First-principles data

Calculations on Ta4Pt5Pd (P4/mmm) (uniaxial [100] strain of +3%) with PET-OMAD-S (machine-learned potential) yield a V/N of 15.9 Å³ per atom. With r2SCAN meta-GGA, we obtain for Ti5VSn2O2 (Amm2) (at p = 9 GPa) a V/N of 13.9 Å³ per atom. With MACE-MPA-0 (machine-learned potential), we obtain for CdHgZn3O5 (R3m) a V/N of 14.3 Å³ per atom. Calculations on MnNi2 (C2/m) (uniaxial [010] strain of +1.5%) with PET-OMat-S (machine-learned potential) yield a V/N of 10.7 Å³ per atom. With vdW-DF, we obtain for A15 Mo3Ge a V/N of 15.8 Å³ per atom. With BLYP, we obtain for Au2Ge (Fm-3m) a V/N of 22.1 Å³ per atom. Calculations on Ta3Pb (I-42m) (biaxially strained by -3% in the (110) plane) with DFT (PBEsol) yield a V/N of 19.2 Å³ per atom. Calculations on ilmenite-type MgGeO3 (R-3) with optPBE-vdW yield a V/N of 10.1 Å³ per atom. Measurements on it find a volume of 9.67 Å³/atom (diffraction). Calculations on U4B3C5 (Pmm2) (uniaxial [100] strain of +3.6%) with PET-MAD-S 1.6 (machine-learned potential) yield a V/N of 11.6 Å³ per atom. Calculations on LaAlS3 (R-3c) (uniaxial [1-100] strain of +3%) with DFT (PBEsol) yield a V/N of 20.1 Å³ per atom. Calculations on Sc6ZrNb (Pmm2) with r2SCAN meta-GGA yield a V/N of 23.2 Å³ per atom. With r2SCAN meta-GGA, we obtain for Zr2TiCo2Si3 (Cmc2_1) (biaxially strained by -1% in the (001) plane) a V/N of 14.6 Å³ per atom. Calculations on Nb2Mo5 (C2/m) (-3% biaxial strain in the (001) plane) with DFT (PBEsol) yield a V/N of 15.3 Å³ per atom. With rev-vdW-DF2, we obtain for MoSeTe (P1) a V/N of 23.7 Å³ per atom. Calculations on Y2Pt6Al (C2/m) (+0.75% biaxial strain in the (001) plane) with DFT (PBEsol) yield a V/N of 17.7 Å³ per atom. With DFT (PBEsol), we obtain for Ta2SnO6 (C2/c) a V/N of 12.9 Å³ per atom. Experimentally, Ta2SnO6 (Cc) has a volume of 12.85 Å³/atom (diffraction). With r2SCAN meta-GGA, we obtain for Zr2NiBiP (P6_3/mmc) a V/N of 19.1 Å³ per atom. Calculations on Y2NiGa (P4/mmm) with MACE-MPA-0 (machine-learned potential) yield a V/N of 21.4 Å³ per atom. Calculations on orthorhombic PdGe (biaxially strained by -2.4% in the (001) plane) with r2SCAN meta-GGA yield a V/N of 15.8 Å³ per atom. As measured, unstrained PdGe (Pnma) has a volume of 15.75 Å³/atom (diffraction). Calculations on C2H2N2S (Pnma) (at 4 GPa) with HSE06+D3(BJ) yield a V/N of 11.2 Å³ per atom. Calculations on MoRuCo (P63/mmc) with r2SCAN meta-GGA yield a V/N of 13.0 Å³ per atom. With r2SCAN meta-GGA, we obtain for GaB2NSb2 (P3m1) a V/N of 16.2 Å³ per atom. With PET-OMAD-S (machine-learned potential), we obtain for In2AlGaSe4 (P1) (-1.6% biaxial strain in the (010) plane) a V/N of 25.2 Å³ per atom. With HSE06 hybrid DFT, we obtain for YGeSi (Cmcm) a V/N of 20.7 Å³ per atom. With PET-OMat-S (machine-learned potential), we obtain for Ba4Mg8SnBiAs6 (I-42m) a V/N of 27.1 Å³ per atom. Calculations on Mn3FeCo2 (P4/mmm) with MACE-MPA-0 (machine-learned potential) yield a V/N of 11.8 Å³ per atom. With r2SCAN meta-GGA, we obtain for ZrAl3-type Pd3In (I4/mmm) (biaxially strained by +0.5% in the (001) plane) a V/N of 16.1 Å³ per atom. Calculations on orthorhombic perovskite SrSnO3 (Pnma) with r²SCAN+D3(BJ)-ATM yield a V/N of 13.2 Å³ per atom. In experiments on it, the volume is 13.07 Å³/atom (diffraction). Calculations on rhombohedral KNbO3 (R3m) with r²SCAN+D3(BJ) yield a V/N of 12.9 Å³ per atom. Measurements on KNbO3 (P4mm) find a volume of 12.98 Å³/atom (diffraction). Calculations on Ga3Al5PAs7 (Pm) (uniaxial [001] strain of -1.6%) with HSE06 hybrid DFT yield a V/N of 22.3 Å³ per atom. Calculations on Au7Pb (Fm-3m) with PET-OMat-S (machine-learned potential) yield a V/N of 19.2 Å³ per atom. Calculations on AgSbH6 (I4/mmm) with r2SCAN meta-GGA yield a V/N of 12.8 Å³ per atom.